Computed values

When Cs2Cu3O4 [R-3m] (kelvin: 600) is calculated with PBEsol+DMFT on the frontier bands at 600 K, paramagnetic, the paramagnetic DMFT energy gap in a low-energy model of the frontier bands is 3.4 eV, the long-lived local moment along one axis from paramagnetic DMFT on the frontier bands is 1 Bohr magnetons and the instantaneous m_loc along one axis (DMFT, frontier bands) is 1 Bohr magnetons.

When KMo2Br7 [Fmm2] (bands: r2scan, kelvin: 600) is calculated with r2SCAN+DMFT on the frontier bands at 600 K, paramagnetic, the paramagnetic DMFT energy gap in a low-energy model of the frontier bands is 2.3 eV and the long-lived local moment along one axis from paramagnetic DMFT on the frontier bands is 2 Bohr magnetons.

We ran r2SCAN+DMFT on the frontier bands at 600 K, paramagnetic on BaRu2O6 [P-31m] (bands: r2scan, kelvin: 600) and found that its paramagnetic DMFT energy gap in a low-energy model of the frontier bands is 1.8 eV, its long-lived local moment along one axis from paramagnetic DMFT on the frontier bands is 2.9 Bohr magnetons and its instantaneous m_loc along one axis (DMFT, frontier bands) is 2.93 Bohr magnetons.

We ran r2SCAN+DMFT on the frontier bands at 600 K with U = 3.2 eV and J = 0.29 eV, paramagnetic on Sr2ZrNbO6 [P2_1/c] (u: 3.2, j: 0.29, bands: r2scan, kelvin: 600) and found that its paramagnetic DMFT energy gap in a low-energy model of the frontier bands is 0.0 eV and its long-lived local moment along one axis from paramagnetic DMFT on the frontier bands is 0.6 Bohr magnetons.

When VMoO5 [P4/n] (kelvin: 600) is calculated with PBEsol+DMFT on the frontier bands at 600 K, paramagnetic, the paramagnetic DMFT energy gap in a low-energy model of the frontier bands is 1.4 eV, the long-lived local moment along one axis from paramagnetic DMFT on the frontier bands is 1 Bohr magnetons and the instantaneous m_loc along one axis (DMFT, frontier bands) is 0.99 Bohr magnetons. In the lab, VMoO5 (P4/n) shows a band gap of 1.6 eV (photoacoustic spectroscopy).

We ran r2SCAN+DMFT on the frontier bands at 600 K, paramagnetic on Rb2TcOF4 [Cmcm] (bands: r2scan, kelvin: 600) and found that its paramagnetic DMFT energy gap in a low-energy model of the frontier bands is 4.6 eV, its long-lived local moment along one axis from paramagnetic DMFT on the frontier bands is 3 Bohr magnetons and its instantaneous m_loc along one axis (DMFT, frontier bands) is 2.97 Bohr magnetons.

When CsPdF4 [P4/mbm] (kelvin: 600) is calculated with PBEsol+DMFT on the frontier bands at 600 K, paramagnetic, the paramagnetic DMFT energy gap in a low-energy model of the frontier bands is 1.7 eV, the long-lived local moment along one axis from paramagnetic DMFT on the frontier bands is 1 Bohr magnetons and the instantaneous m_loc along one axis (DMFT, frontier bands) is 0.99 Bohr magnetons.

When Li2CoO3 [C2/m] (kelvin: 600) is calculated with PBEsol+DMFT on the frontier bands at 600 K, paramagnetic, the paramagnetic DMFT energy gap in a low-energy model of the frontier bands is 0.8 eV, the long-lived local moment along one axis from paramagnetic DMFT on the frontier bands is 1 Bohr magnetons and the instantaneous m_loc along one axis (DMFT, frontier bands) is 1.04 Bohr magnetons.

We ran PBEsol+DMFT on the frontier bands at 600 K, paramagnetic on LuTiO3 perovskite (bands: pbesol, kelvin: 600) and found that its paramagnetic DMFT energy gap in a low-energy model of the frontier bands is 1.9 eV, its long-lived local moment along one axis from paramagnetic DMFT on the frontier bands is 1 Bohr magnetons and its instantaneous m_loc along one axis (DMFT, frontier bands) is 1 Bohr magnetons.

We ran r2SCAN+DMFT on the frontier bands at 600 K, paramagnetic on MnF3 [C2/c] (bands: r2scan, kelvin: 600) and found that its paramagnetic DMFT energy gap in a low-energy model of the frontier bands is 4.2 eV, its long-lived local moment along one axis from paramagnetic DMFT on the frontier bands is 4 Bohr magnetons and its instantaneous m_loc along one axis (DMFT, frontier bands) is 3.99 Bohr magnetons.

When Rb2CuBeCl6 [P21/m] (bands: r2scan, kelvin: 600) is calculated with r2SCAN+DMFT on the frontier bands at 600 K, paramagnetic, the paramagnetic DMFT energy gap in a low-energy model of the frontier bands is 3.9 eV and the long-lived local moment along one axis from paramagnetic DMFT on the frontier bands is 1 Bohr magnetons.

We ran PBEsol+DMFT on the frontier bands at 1200 K, paramagnetic on VIBr2 [Cmcm] (kelvin: 1200) and found that its paramagnetic DMFT energy gap in a low-energy model of the frontier bands is 0.8 eV, its long-lived local moment along one axis from paramagnetic DMFT on the frontier bands is 1.9 Bohr magnetons and its instantaneous m_loc along one axis (DMFT, frontier bands) is 1.95 Bohr magnetons.

When KVOF3 [Amm2] (kelvin: 600) is calculated with PBEsol+DMFT on the frontier bands at 600 K, paramagnetic, the paramagnetic DMFT energy gap in a low-energy model of the frontier bands is 6.8 eV, the long-lived local moment along one axis from paramagnetic DMFT on the frontier bands is 1 Bohr magnetons and the instantaneous m_loc along one axis (DMFT, frontier bands) is 1 Bohr magnetons.

We ran r2SCAN+DMFT on the frontier bands at 600 K, paramagnetic on Rb3FeO4 [Fmm2] (bands: r2scan, kelvin: 600) and found that its paramagnetic DMFT energy gap in a low-energy model of the frontier bands is 4.5 eV, its long-lived local moment along one axis from paramagnetic DMFT on the frontier bands is 3 Bohr magnetons and its instantaneous m_loc along one axis (DMFT, frontier bands) is 3 Bohr magnetons.

When spinel MgV2O4 [Fd-3m] (bands: r2scan, kelvin: 600) is calculated with r2SCAN+DMFT on the frontier bands at 600 K, paramagnetic, the paramagnetic DMFT energy gap in a low-energy model of the frontier bands is 1.7 eV, the long-lived local moment along one axis from paramagnetic DMFT on the frontier bands is 2 Bohr magnetons and the instantaneous m_loc along one axis (DMFT, frontier bands) is 1.99 Bohr magnetons.

When AlV(OH)6 [P1] (kelvin: 600) is calculated with PBEsol+DMFT on the frontier bands at 600 K, paramagnetic, the paramagnetic DMFT energy gap in a low-energy model of the frontier bands is 4.6 eV, the long-lived local moment along one axis from paramagnetic DMFT on the frontier bands is 2 Bohr magnetons and the instantaneous m_loc along one axis (DMFT, frontier bands) is 2 Bohr magnetons.

We ran r2SCAN+DMFT on the frontier bands at 600 K, paramagnetic on AgBiF7 [Imma] (bands: r2scan, kelvin: 600) and found that its paramagnetic DMFT energy gap in a low-energy model of the frontier bands is 3.0 eV and its long-lived local moment along one axis from paramagnetic DMFT on the frontier bands is 1 Bohr magnetons.